Task: estimate the vdW-DF-cx result for PbCdSnS3 [No. 156] (remark: doubtful: it includes the strain energy of another functional's geometry).
Answer: E_form -0.7 eV/atom

Task: estimate the PET-OMat-S+D3(BJ) (machine-learned potential) result for Ba2MgS2Cl2 [No. 139].
Answer: lowest zone-center optical phonon frequency (negative if imaginary) 50.63 1/cm

Q: What does r2SCAN give for stannite Ag2CdSnS4?
A: The mean atomic volume is 25 Å³/atom.

Q: What does HISS give for Pt3S8 [No. 148]?
A: The calculated bandgap energy is 0.0 eV.

Q: What does r2SCAN give for ScBiO3 [No. 9] (+3% biaxial strain in the (001) plane)?
A: The mean atomic volume is 14 Å³/atom.
Experimentally, unstrained ScBiO3 (C2) has a volume of 13.73 Å³/atom (diffraction).

Task: estimate the r²SCAN+rVV10 result for Al2Ga2PAs2Sb [No. 1].
Answer: electron effective mass 0.19 m₀

Task: estimate the PBEsol result for Cd2HgZnTe4 [No. 25].
Answer: E_form -0.3 eV/atom

Q: What does PET-OMat-S (machine-learned potential) give for ScZrRh6 [No. 123]?
A: The elastic stiffness coefficient c44 is 126.5 GPa, the Poisson's ratio (Hill) is 0.297, the polycrystalline longitudinal sound velocity is 5.657 km s⁻¹, the transverse wave speed cT in a polycrystalline solid is 3.041 km s⁻¹ and the θD from the mean sound velocity is 407.5 K.